Crystal & Symmetry & Case & Method & Result & lab value \\
\hline
In$_{3}$GaSb$_{4}$ & I$\bar{4}$2m, tetragonal & - & r2SCAN+rVV10 & magnetic moment 0.0 μB/atom & - \\
orthorhombic Cu$_{2}$GeSe$_{3}$ & Imm2, orthorhombic & - & r2SCAN & density 5.60 g/cm³; energy above competing phases 12 meV/atom; cohesive energy 3.50 eV/atom; states at Fermi level 0.12 per eV per atom & density = 5.57 g/cm³ \\
HfCuGe$_{2}$ & P4/nmm, tetragonal & - & r2SCAN & magnetic moment 0.0 μB/atom & - \\
NiAs-type RhBi & - & - & r2SCAN+rVV10, for its lowest face & surface energy 1.03 J/m²; work function 4.25 eV & - \\
L12 MgAg3 & Pm-3m & - & r2SCAN & volume 17 Å³/atom & volume = 17.34 Å³/atom (diffraction) \\
D0a TiCu$_{3}$(100) surface & - & - & r2SCAN & work function 4.6 eV & - \\
Al & Fd$\bar{3}$m, cubic & spin-restricted & r2SCAN & volume 17 Å³/atom & Al (Fm-3m): volume = 16.60 Å³/atom (diffraction) \\
Ca$_{2}$GaSbN$_{4}$ & Pmn2$_{1}$, orthorhombic & - & HSE06 & magnetic moment 0.0 μB/atom & - \\
FeSbS & P2$_{1}$/c, monoclinic & Co substitutional on Fe & derived from HSE06, and from the study of a defect (r2SCAN, against HSE06's band edges) & formation energy of the ionised donor at the conduction-band bottom 0.49 eV & - \\
Co3Pd5 & P4/mmm & (104) surface & RPBE & surface energy 1.3 J/m2 & - \\
TiTa$_{5}$C$_{4}$ & C2/m, monoclinic & - & r2SCAN & magnetic moment 0.0 μB/atom & - \\
trigonal LiNbO$_{3}$ & - & - & r2SCAN & depth of the self-trapped electron's level 0.99 eV; electron self-trapping energy 0.37 eV; depth of the level of an electron self-trapped on Nb 0.99 eV & - \\